Simulation summary

Compound  Space group  System  Theory  Remark  Result  experiment
ScVO₄  #13  -2.4% uniaxial strain parallel to [010]  DFT (LDA)  -  computed lowest direct band-gap energy E_dir 1.973 eV  unstrained ScVO4 (I41/amd): optical gap = 3.49 eV (77 K, lowest band of the luminescence excitation spectrum)
CdBeSeTe  #156  -  PET-OMat-S (machine-learned potential)  without LO-TO splitting  ω_max(Γ) 517 cm⁻¹  -
VTaC  #160  -  DFT (r2SCAN)  without LO-TO splitting  ω_max(Γ) 682 cm⁻¹  -
Ag₃Mg₂BiO₆  #12  -  DFT (LDA)  -  V/N 13.2 Å³/atom  -